First-principles data

| Compound | Space group | Method | Remark | Result | observed |
|---|---|---|---|---|---|
| CaMnF5 | C2/c, #15 | r²SCAN+rVV10 | - | volume 14.3 Å³ per atom | CaMnF5 (P2/c): volume = 14.28 Å³/atom (293 K, diffraction) |
| KSrRu2O6 | I4/mmm, #139 | r2SCAN meta-GGA | - | density 5.86 g/cm³; energy above competing phases 14 meV/atom; cohesive energy 4.95 eV/atom; states at Fermi level 0.14 per eV per atom | - |
| TiMnCuBe3 | P6_3mc, #186 | r2SCAN meta-GGA | - | net magnetic moment 0.33 μB per atom | - |
| Y2WO6 | C2/c | DFT (PBE) | - | calculated band gap 2.36 eV | - |
| Y2Os3Al | R-3m, #166 | r2SCAN meta-GGA | - | largest atomic moment 0.51 μB; magnetisation 0.14 T; size of the spin polarisation at Fermi level 37 %; lead of parallel spins over the best other order 3 meV per magnetic atom | - |
| Zr2TiSi6 | Cmcm, #63 | DFT (PBE) | - | density 4.59 g/cm³; energy above competing phases 12 meV/atom; cohesive energy 5.62 eV/atom; states at Fermi level 0.23 per eV per atom | - |
| HoPt2Ge | Pnma, #62 | DFT (PBE) | 4f moments left out | net magnetic moment 0.00 μB per atom | - |
| CsBaBr3 | P2_1/m, #11 | HSEsol | - | volume 43.8 Å³ per atom | - |
| KYPb | Pnma, #62 | r2SCAN meta-GGA | - | net magnetic moment 0.00 μB per atom | - |
| Mn2CrSbO6 | P2_1/c, #14 | r²SCAN+U | - | calculated band gap 2.40 eV | - |
| AgPS3 | C2/m, #12 | r²SCAN, on the structure from r²SCAN+D4, of the electrons alone | - | refractive index in r2SCAN 2.488; birefringence in r2SCAN 0.324 | - |
| Li2TaIr4Al | P4/mmm, #123 | DFT (PBE) | - | formation energy -0.62 eV per atom | - |
| Be2NbN3 | P6_1, #169 | r2SCAN meta-GGA | - | density 4.40 g/cm³; energy above competing phases 21 meV/atom; cohesive energy 5.87 eV/atom | - |
| Co2O3 | Pm, #6 | r²SCAN+U | - | largest atomic moment 2.69 μB; magnetisation 0.00 T; lead of parallel spins over the best other order -156 meV per magnetic atom | - |
| EuScO3 | R3c, #161 | r2SCAN meta-GGA | - | calculated band gap 0.57 eV | - |
| Ti2MoIn | Fm-3m, #225 | r2SCAN meta-GGA | - | shear modulus 41.7 GPa; Young's modulus 114 GPa | - |
| BaSr2Al2HfO8 | P-3, #147 | HSE06 hybrid DFT | - | volume 14.2 Å³ per atom | - |
| Cd3Sb2 | P4_2/nmc, #137 | HSE06 hybrid DFT | - | calculated least direct gap 0.22 eV | - |
| SrAlSiH | P3m1, #156 | r²SCAN+rVV10 | - | formation energy -0.54 eV per atom | - |
| Tl2BaHgSe4 | I222 | HSE06 hybrid DFT | - | calculated band gap 1.82 eV | - |
| Rb2MgF4 | Fd-3m | HSE06 hybrid DFT | - | calculated band gap 7.94 eV | - |
| Hf2Co3Si4 | Cmce, #64 | r2SCAN meta-GGA | - | volume 13.0 Å³ per atom | - |
| YCo3Zn2 | P6/mmm | r2SCAN meta-GGA | - | largest atomic moment 1.68 μB; magnetisation 0.54 T; size of the spin polarisation at Fermi level 3 %; lead of parallel spins over the best other order 37.6 meV per magnetic atom | - |
| YRh3Ga2 | P-3m1, #164 | r2SCAN meta-GGA | - | formation energy -0.81 eV per atom | - |